{"formula": "YTiTaO6", "sg": "P42nm", "xc": "PBEsol", "volume [Å³ per atom]": 12}
{"formula": "FeIr4In3", "sg": "P4/mmm", "case": "+2.4% biaxial strain in the (001) plane", "xc": "MACE-MPA-0 (machine-learned potential)", "volume [Å³ per atom]": 16}
{"formula": "tetragonal YAg2Ga2", "sg": "I4/mmm", "xc": "PBEsol", "volume [Å³ per atom]": 19}
{"formula": "SrCaAu2Ga2", "sg": "P-3m1", "xc": "OFR2", "volume [Å³ per atom]": 23}
{"formula": "CdS", "sg": "P3m1", "xc": "HSE06", "volume [Å³ per atom]": 26, "measured": "CdS (F-43m): volume = 24.81 Å³/atom (diffraction)"}
{"formula": "MoCo4Al5", "sg": "P4/mmm", "case": "+2.4% biaxial strain in the (001) plane, other dimensions held", "xc": "PET-OMat-S (machine-learned potential)", "energy relative to the unstrained cell [meV/atom]": 16.40, "mean in-plane stress, positive in tension [GPa]": 8.303}
{"formula": "triclinic C10H7F2N3O", "sg": "P-1", "xc": "SevenNet-0+D3(BJ) (machine-learned potential)", "volume [Å³ per atom]": 10, "measured": "volume = 10.66 Å³/atom (294 K, diffraction)"}
{"formula": "tetragonal HfAgSi2", "sg": "P4/nmm", "xc": "PET-OMat-S (machine-learned potential)", "bulk modulus [GPa]": 121}
{"formula": "trigonal BaSrRh2O6", "sg": "P3m1", "xc": "PBEsol", "density of states within about 0.2 eV of the Fermi level [states/eV per atom]": 0.572}
{"formula": "Hf2Pt2S3Se5", "sg": "P3m1", "case": "at 4 GPa", "xc": "r2SCAN+D3(BJ)", "calculated band gap [eV]": 0.0}
{"formula": "Mn2N", "sg": "Pnnm", "case": "+1% biaxial strain in the (001) plane", "xc": "r2SCAN", "volume [Å³ per atom]": 10}
{"formula": "monoclinic WAg2Ni2", "sg": "C2/m", "xc": "PBEsol+DMFT", "largest lasting moment of a d shell in the paramagnet [μB]": 0.031, "largest instantaneous moment of a d shell [μB]": 1.030, "mass enhancement of the quasiparticles": 1.149}
{"formula": "cubic carbon diselenide", "sg": "Pa-3", "xc": "PET-OMat-S+D3(BJ) (machine-learned potential)", "volume [Å³ per atom]": 30}
{"formula": "hexagonal Zr4RuAlC2", "sg": "P-6m2", "case": "at a pressure of 12 GPa", "xc": "PET-MAD-S 1.6 (machine-learned potential)", "volume [Å³ per atom]": 15}
{"formula": "tetragonal Ba2SrRuS6", "sg": "I4/m", "xc": "HSE06", "largest spin moment on one atom [μB]": 0.009}
{"formula": "monoclinic CsBi2NbSe6", "sg": "C2/m", "xc": "SevenNet-l3i5 (machine-learned potential)", "remark": "doubtful: it relaxed to a cell whose proportions differ from the given one's by over 8%", "bulk modulus [GPa]": 12}
{"formula": "tetragonal Ca2AlBiO6", "sg": "I4/m", "xc": "PBEsol", "volume [Å³ per atom]": 12}
{"formula": "tetragonal CuIn3Sb2Se2", "sg": "P-4m2", "case": "fixed CuIn3Sb2Te2 cell", "xc": "r2SCAN", "mean distance to the nearest neighbour [Å]": 2.740, "mean distance from the Se site to its 4 nearest neighbours [Å]": 2.674}
{"formula": "trigonal TiWS2Se2", "sg": "P-3m1", "xc": "optB88-vdW", "calculated band gap [eV]": 0.0}
{"formula": "cubic CaMoF6", "sg": "Fm-3m", "xc": "r2SCAN", "volume [Å³ per atom]": 19}
{"formula": "cubic RhIn2", "sg": "Fm-3m", "xc": "PBEsol", "volume [Å³ per atom]": 21}
{"formula": "hexagonal tungsten monocarbide", "case": "(11-20) in-plane biaxial strain of +0.75%", "xc": "LDA", "volume [Å³ per atom]": 10, "measured": "unstrained WC (P-6m2): volume = 10.38 Å³/atom (300 K, diffraction)"}
{"formula": "ZrS3", "sg": "P21/m", "xc": "GFN1-xTB (tight binding)", "remark": "doubtful: it relaxed to a cell whose proportions differ from the given one's by over 8%", "volume [Å³ per atom]": 19}
{"formula": "monoclinic CCl3F3Si", "sg": "C2/m", "case": "at a pressure of 3 GPa", "xc": "r2SCAN+D3(BJ)", "hole mass (harmonic mean over directions) [m_e]": 2.003}
{"formula": "orthorhombic lithium cyanide", "sg": "Pnma", "case": "strained +1.2% in shear between [001] and [010]", "xc": "HSE06", "calculated band gap [eV]": 7.4}
{"formula": "Cd4Se3Te", "sg": "Cm", "case": "+2.4% biaxial strain in the (100) plane, other dimensions held", "xc": "mBJ", "hole mass (harmonic mean over directions) [m_e]": 0.453}
{"formula": "orthorhombic B4N2PAs", "sg": "Pmm2", "xc": "rev-vdW-DF2", "volume [Å³ per atom]": 13}
{"formula": "trigonal Mg2Hf4CN", "sg": "P-3m1", "xc": "PBEsol", "density of states within about 0.2 eV of the Fermi level [states/eV per atom]": 0.562}
{"formula": "monoclinic Ca2AgBiS4", "sg": "P2/m", "xc": "optPBE-vdW", "volume [Å³ per atom]": 23}
{"formula": "hexagonal V2GaGe", "sg": "P63/mmc", "xc": "PET-OMAD-S (machine-learned potential)", "bulk modulus [GPa]": 125}
{"formula": "tetragonal sodium metaniobate", "sg": "P4mm", "case": "strained +5.4% in shear between [001] and [110]", "xc": "r2SCAN", "remark": "doubtful", "hole mass (harmonic mean over directions) [m_e]": 1.580}
{"formula": "orthorhombic Lu3NbO7", "sg": "Pnma", "xc": "SOGGA11", "volume [Å³ per atom]": 13}